Calculated properties

spinel Si3N4, +1.6% strain along the [110] axis, no transverse cell relaxation by r²SCAN0 -> calculated direct gap E_g,dir 5.671 eV [experimental value: unstrained Si3N4 (cubic spinel, Fd-3m): band gap = 4.8 eV (powder, soft X-ray absorption and emission spectroscopy)]